First-principles data

SnPbO2 (P4mm), +2% uniaxial strain along [001]
functional: LDA (VWN)
electron band mass: 0.28 m₀

iridarsenite (IrAs2)
functional: WC
electron band mass: 1.29 m₀

cubic TiSrO3, +1.5% uniaxial strain along [111]
functional: GGA-PBE
electron band mass: 0.58 m₀
experiment: TiSrO3 (Pm-3m): electron mass 1.8 mₑ (roughly, a density-of-states mass, at light doping, below 9 K, from the electronic specific heat, on Nb-doped single crystals)

marshite (CuI)
functional: GFN1-xTB (tight binding)
electron band mass: 0.16 m₀
experiment: electron mass 0.33 m_e

ordered AlSe0.75S0.25 (P3m1)
functional: rev-vdW-DF2
electron band mass: 0.60 m₀

ordered RuGe0.25Si0.75 (R3)
functional: r2SCAN meta-GGA
remark: doubtful: the gap is so narrow that the bands may be inverted
electron band mass: 1.16 m₀

ScIn5N6 (P31m), on the lattice of In5AlN6
functional: SCAN
electron band mass: 0.16 m₀

Ge5Si9 (R3m), -1.5% uniaxial strain along [0001]
functional: GFN1-xTB (tight binding)
remark: doubtful: the gap is so narrow that the bands may be inverted
electron band mass: 0.33 m₀

ordered Sc0.5In0.5N (Cm)
functional: GGA-PBE
remark: doubtful
electron band mass: 0.34 m₀

Mg3PbS4 (R3m), at 3 GPa
functional: r2SCAN meta-GGA
electron band mass: 0.80 m₀

B2NP (P-6m2), at 2 GPa
functional: GFN1-xTB (tight binding)
electron band mass: 0.86 m₀

monoclinic ZrO2 (P2_1/c), -3% biaxial strain in the (001) plane
functional: DFT-LDA
electron band mass: 1.89 m₀

TiHfSr2O6 (Amm2), -3% biaxial strain in the (001) plane, other dimensions held
functional: revPBE
remark: doubtful
electron band mass: 1.94 m₀

TlCsAs2F12 (P-1), -3.6% biaxial strain in the (001) plane
functional: GGA-PBEsol
electron band mass: 1.08 m₀

ZnPbSe2 (P3m1)
functional: TASK
electron band mass: 0.42 m₀

PtNa2C2 (P-3m1)
functional: optB88-vdW
electron band mass: 0.14 m₀

TaAu3S2Te2 (Cmm2), -0.8% biaxial strain in the (010) plane
functional: GGA-PBE
electron band mass: 0.24 m₀

PtSn2S5Se (Cm), +3% biaxial strain in the (100) plane, other dimensions held
functional: PBE+D3(BJ)
remark: doubtful: the k-points may have missed a band edge, or a crossing of bands
electron band mass: 1.21 m₀

NbTaLi2O6 (R3), -3% uniaxial strain along [0001]
functional: GLLB-SC
remark: doubtful
electron band mass: 1.87 m₀

GePb2O6 (C222)
functional: GGA-PBE
electron band mass: 0.34 m₀

HfSi5N8 (Pm), on the lattice of GeSi5N8
functional: GGA-PBE
remark: doubtful
electron band mass: 0.94 m₀

MnBiS3 (C2/m), +0.75% biaxial strain in the (010) plane
functional: rev-vdW-DF2
electron band mass: 0.59 m₀

SnHf2Sr3O9 (P4/mmm), at 7.5 GPa
functional: r2SCAN meta-GGA
electron band mass: 0.45 m₀

Pt3AlAgO8 (R3m), +1% biaxial strain in the (0001) plane
functional: GGA-PBE
electron band mass: 1.09 m₀

InAl2P3 (P3m1)
functional: LDA (VWN)
electron band mass: 0.34 m₀

Mg6STe5 (Cm)
functional: WC
electron band mass: 0.19 m₀

SnLiKN2 (P-4m2), -1% biaxial strain in the (100) plane
functional: r2SCAN meta-GGA
electron band mass: 0.22 m₀

GaInCu2O4 (P-3m1)
functional: r2SCAN meta-GGA
electron band mass: 0.47 m₀

Cd6Te5Se (P31m)
functional: GGA-PBE
electron band mass: 0.05 m₀

rock-salt SrSe (Fm-3m)
functional: GGA-PBEsol
electron band mass: 0.37 m₀

AlScYN3 (Imm2), +3.6% biaxial strain in the (001) plane
functional: r2SCAN meta-GGA
electron band mass: 0.36 m₀

ordered In0.375Al0.625Sb (P3m1)
functional: r2SCAN meta-GGA
electron band mass: 0.16 m₀